Computed values

Task: estimate the HSE result for Tl4BaSe7 (space group No. 90).
Answer: calculated minimum direct band gap 1.28 eV and calculated SOC-corrected band gap 1.17 eV

Q: What does HSE give for BiBeSiBO6 (space group No. 29)?
A: The calculated minimum direct band gap is 5.06 eV.

Task: estimate the HSE result for WSi4As2P4 (space group P-6m2).
Answer: calculated minimum direct band gap 0.95 eV

Task: estimate the HSE06+D3 result for lunar caustic (space group No. 19).
Answer: calculated minimum direct band gap 4.13 eV, calculated density 4.21 g cm⁻³ and energy above the convex hull of competing phases 16 meV/atom
Measurements on AgNO3 (orthorhombic, Pbca) find a density of 4352 kg/m³, or 4.352 g/cm³ (293 K).

Q: What does HSE give for B25C6N25 (space group No. 6)?
A: The calculated minimum direct band gap is 3.52 eV.

Task: estimate the r2SCAN+U result for Fe2TiO5 (space group P-1).
Answer: calculated minimum direct band gap 2.37 eV
Experimentally, Fe2TiO5 (alloy, Cmcm) has a smallest direct gap of 2.16 eV (diffuse reflectance).

Q: What does HSE give for SrScRhO4 (space group No. 62)?
A: The calculated minimum direct band gap is 3.09 eV.

Task: estimate the HSE06+D3 result for Na2MgSn (space group No. 194).
Answer: calculated minimum direct band gap 0.76 eV, calculated density 3.08 g cm⁻³ and energy above the convex hull of competing phases 23 meV/atom

Task: estimate the HSE06+D3 result for CuSbTeSe (space group No. 62).
Answer: calculated minimum direct band gap 1.41 eV, calculated density 6.55 g cm⁻³ and energy above the convex hull of competing phases 21 meV/atom

Q: What does HSE give for HfVF6 (space group No. 225)?
A: The calculated minimum direct band gap is 4.09 eV.

Task: estimate the HSE result for Cs2TlSbTe3 (space group P213).
Answer: calculated minimum direct band gap 2.20 eV, calculated SOC-corrected band gap 1.95 eV, calculated density 5.00 g cm⁻³ and energy above the convex hull of competing phases -7 meV/atom

Task: estimate the HSE result for Ba5Nb4O15 (space group No. 164).
Answer: calculated minimum direct band gap 4.26 eV, calculated SOC-corrected band gap 4.23 eV, calculated density 6.28 g cm⁻³ and energy above the convex hull of competing phases -21 meV/atom
As measured, it has a smallest direct gap of 3.9 eV (powder, diffuse reflectance) and a band gap of 3.59 eV (powder, UV-vis diffuse reflectance).

Task: estimate the HSE result for ordoñezite (zinc antimonate).
Answer: calculated minimum direct band gap 2.85 eV, calculated density 6.62 g cm⁻³ and energy above the convex hull of competing phases -117 meV/atom
Measurements on it find a band gap of 3.31 eV (single crystal, 295 K, UV-vis absorption edge) and a density of 6.73 g/cm³ (ordoñezite, calculated from X-ray cell).

Task: estimate the HSE result for Na2Ca(PO4)F (space group P21/c).
Answer: calculated minimum direct band gap 6.71 eV

Q: What does HSE give for MoTeO2F6 (space group No. 8)?
A: The calculated minimum direct band gap is 5.13 eV and the calculated SOC-corrected band gap is 4.37 eV.

Task: estimate the r²SCAN result for La2Cu2O5 (space group No. 55).
Answer: calculated minimum direct band gap 1.09 eV